Calculated properties

Calculations on InSnBr₃ (R3c, #161) with r2SCAN+rVV10 yield a crystallographic density Dx of 4.65 g/cm³ and an E_coh per atom of 2.87 eV per atom.
Calculations on Fe₅B₃ (I4/mcm, #140) with r2SCAN yield a crystallographic density Dx of 7.22 g/cm³, an E_compound − E_competing phases of 12 meV atom⁻¹, an E_coh per atom of 5.48 eV per atom and a density of states at the Fermi energy of 0.46 per eV per atom.
With r2SCAN, we obtain for Lu₂In (P6₃/mmc, #194) (remark: the magnetic order is undecided) a net magnetic moment μ of 0.13 μ_B/atom.
Calculations on SrZnCo(PO4)2 (P-1) with r2SCAN+U yield a bulk modulus K of 89 GPa.
With r2SCAN+rVV10, we obtain for HgCd₂Se₃ (Imm2, #44) (temperature: 300) a r2SCAN-BTE phonon thermal conductivity at 300 K, maximised over all directions of 1.14 W m-1 K-1, a direction-averaged phonon thermal conductivity of the isotopically pure crystal at 300 K from the Boltzmann transport equation with r2SCAN of 0.95 W m-1 K-1, a 4ph scattering rate Γ_4ph normalised by the total rate for heat-carrying modes at 300 K (BTE with r2SCAN force constants) of 40.6 %, a Λ50 at 300 K (phonon BTE, r2SCAN) of 9.5 nm, a κph,a (300 K, r2SCAN BTE) of 1.14 W m-1 K-1 and a κph(300 K) parallel to b from the Peierls–Boltzmann equation at the r²SCAN level of 0.81 W m-1 K-1.
Calculations on Ca₂InGe₂ (P4/mbm, #127) with PBEsol yield an E_form of -0.58 eV per atom.
Calculations on Au2GaAlO4 (P-3m1) with r2SCAN yield a net magnetic moment μ of 0.00 μ_B/atom.
Calculations on Sc₂BiSe (R-3m, #166) with r2SCAN yield a phonon-limited resistivity along the most conductive direction at 300 K of 39.27 micro-ohm cm.
Calculations on the (10-11) face of molybdenum triboride (MoB₃) (R-3m, #166) with r2SCAN yield a work function φ of 5.86 eV.
Calculations on antimony trisulfide (Sb₂S₃) (R-3m, #166) with HSE06+D3 yield an atomic volume of 23.0 Å3/atom. In the lab, Sb2S3 (Pnma) shows a volume of 24.37 Å³/atom (diffraction).
Calculations on a MoCo₃(11-20) slab (P-6m2, #187) with r2SCAN yield a surface formation energy of 2.10 J/m².
With r2SCAN, we obtain for Cu₂Ga₂TeSe₃ (C2, #5) a r2SCAN-BTE phonon thermal conductivity at 300 K, maximised over all directions of 7.66 W m-1 K-1.
With evGW0, we obtain for TiSn3O8 (Cmmm) a theoretical electronic band gap of 4.62 eV.
Calculations on Ag₃Te₂ (P-42₁m, #113) with r2SCAN+rVV10 yield a lowest phonon frequency ω_min across Γ (acoustic modes excluded) and the cell-doubling q-points in vdW-inclusive r2SCAN of 26 1/cm.
Calculations on a body-centered cubic vanadium(411) slab with r2SCAN yield a surface formation energy of 2.84 J/m². In the lab, V (bcc, Im-3m) shows a mean surface energy of 2.5 J/m².
With Boltzmann equation in r2SCAN+rVV10, we obtain for tritin tetroxide (Sn₃O₄) (P2₁/c, #14) a fractional contribution of intermode tunnelling to κph at T = 300 K from the phonon Boltzmann equation in r2SCAN of 1.97 %, a ratio of largest to smallest principal lattice thermal conductivity at 300 K from the phonon Boltzmann equation at the r²SCAN level of 4.73, a lowest directional κL at 300 K (r2SCAN, phonon BTE) of 2.78 W m-1 K-1, an average phonon linewidth-to-frequency ratio at 300 K from the Boltzmann transport equation with r2SCAN of 1.16 % and an average lattice thermal conductivity at 300 K (r2SCAN+rVV10) of 8.65 W m-1 K-1.
Calculations on Ti₄CO₅ (C2, #5) with r2SCAN, harmonic yield a r2SCAN wavenumber of the lowest Γ-point optical phonon (negative when imaginary) of 175 1/cm, a max. phonon frequency at q = 0 (r2SCAN, without NAC) of 770 1/cm, a softest cell-doubling zone-boundary phonon in r2SCAN (imaginary frequencies given as negative) of 128 1/cm, a r2SCAN most negative phonon frequency (0 if no imaginary modes) of 0 1/cm, an ω_max (r2SCAN) of 770 1/cm and an average phonon frequency ⟨ω⟩ calculated with r2SCAN of 375 1/cm.
With HSE06, we obtain for MgGa₂GeN₄ (I-42m, #121) an electron Fermi-surface complexity factor calculated with the HSE06 hybrid functional of 1, a smallest principal electron effective mass (HSE06) of 0.23 m0, a largest principal electron effective mass (HSE06) of 0.23 m0, a minimum vertical separation between the two lowest conduction bands near the CBM (HSE06) of 0.96 eV, an assured electron Fermi-surface complexity factor Nv*K* at the HSE06 level of 1 and an assured conduction-band density of states effective mass at the HSE06 level of 0.22 m0.
With r2SCAN, we obtain for the (112) surface of Pd4Cu3 (C2/m) a surface formation energy of 1.51 J/m².
Calculations on potassium tetraselenoantimonate (K₃SbSe₄) (R3c, #161) with HSEsol yield an ion-clamped dielectric constant of 4.21, a frequency of the softest optical mode at the Brillouin-zone center of 17 1/cm and a top of the phonon spectrum at Γ with the LO–TO correction applied of 272 1/cm.
Calculations on Ba2NbO4 (I4/mmm) with r2SCAN yield a modulus of elasticity in shear of 55 GPa and a modulus of elasticity of 143 GPa.
Calculations on V₃W₃Si₂ (R32, #155) with r2SCAN yield a modulus of elasticity in shear of 153 GPa and a modulus of elasticity of 384 GPa.
With r2SCAN, we obtain for W₂AlB₂ (P4/mbm, #127) a highest Γ-point phonon frequency without LO–TO splitting of 705 1/cm, a lowest optical phonon frequency of 158 1/cm and a root-mean-square vibrational frequency of 406 1/cm.
Calculations on BeGeP₂ (I-42d, #122) with HSE06 yield a theoretical minimum direct band gap of 1.92 eV.
Calculations on PaIn (P4/mmm, #123) with r2SCAN (remark: the magnetic order is undecided) yield a net magnetic moment μ of 0.57 μ_B/atom.
With r2SCAN, we obtain for CeCdIn (P-3m1, #164) a crystallographic density Dx of 7.38 g/cm³, an E_compound − E_competing phases of -11 meV atom⁻¹, an E_coh per atom of 2.99 eV per atom and a density of states at the Fermi energy of 0.11 per eV per atom.
With AMSET (on HSE06's bands), we obtain for SrSn₃Te₄ (Pm, #6) an electron drift mobility in the photodiode of 112.5 cm² V⁻¹ s⁻¹ and a photodiode hole mobility μh of 69.4 cm² V⁻¹ s⁻¹.
With r2SCAN, we obtain for K₄CdAs₂ (R-3m, #166) a crystallographic density Dx of 2.58 g/cm³, an E_compound − E_competing phases of -49 meV atom⁻¹ and an E_coh per atom of 2.01 eV per atom.
Calculations on AgSbTe (Pnma, #62) with HSE06 (remark: without spin-orbit coupling) yield a theoretical electronic band gap of 0.13 eV.
Calculations on In4Se3 (Pnnm) (temperature: 300) with Boltzmann equation in PBEsol yield a mean κL at 300 K (BTE, PBEsol) of 0.64 W m-1 K-1, a phonon thermal conductivity κph in the direction where it is lowest, from the Boltzmann equation with the PBEsol functional at 300 K of 0.45 W m-1 K-1, a κL,max/κL,min at 300 K from the PBEsol phonon BTE of 2.07, an average fractional linewidth Γ/ω at T = 300 K from the phonon BTE with PBEsol force constants of 4.40 % and a κC/(κP + κC) at T = 300 K (PBEsol phonon BTE) of 20.00 %. Measurements on it find a thermal conductivity of 1 W/(m K) (polycrystal, 298 K, spark plasma sintered, micron-sized grains).
With DD-RSH-CAM with spin-orbit coupling, we obtain for Cu₂MgGeSe₄ (Pmn2₁, #31) a theoretical electronic band gap of 1.80 eV.
With r2SCAN, we obtain for the (310) surface of MgIn2S4 (Fd-3m) a surface formation energy of 0.58 J/m².